Simulation summary

Experimentally, GeSe (Pnma) has a bulk modulus of 37.9 GPa. rhombohedral GeSe (space group R3m) was studied in DFT-PBEsol, where its compression modulus equals 48 GPa.
Within WC, MgLi2H4 (space group I4/mmm) is found to have an E_f of -0.26 eV atom⁻¹.
GaKSiS4 (space group I-4) was studied in vdW-DF2, where its E_f equals -1.00 eV atom⁻¹.
Within DFT-r2SCAN, AlGa2P2As (space group P-3m1) is found to have a mean atomic volume of 17.3 Å3/atom.